At the HSE06 hybrid DFT level, K2PdS2 (Pbam) shows a volume of 24.7 Å³ per atom. At the r2SCAN meta-GGA level, MnP-type IrSi (Pnma) shows a volume of 14.1 Å³ per atom. As measured, IrSi (Pnma) has a volume of 13.99 Å³/atom (diffraction). At the MACE-MPA-0 (machine-learned potential) level, TaNb (R-3m) shows a volume of 18.7 Å³ per atom. According to SevenNet-l3i5 (machine-learned potential), BaMnWO₆ (P312) has a volume of 15.2 Å³ per atom. At the HSE06 hybrid DFT level, CsRb₄I₅ (R-3m) shows a volume of 53.1 Å³ per atom. According to DFT (PBEsol), Ca₄Zn₃Cu₃Al₂ (Pm) has a volume of 18.4 Å³ per atom. According to DFT (PBEsol), ZnCdAs₈ (P-1) has a volume of 22.6 Å³ per atom. At the r2SCAN meta-GGA level, Mo₃MnAl₂C₂ (P3m1) shows a volume of 12.8 Å³ per atom.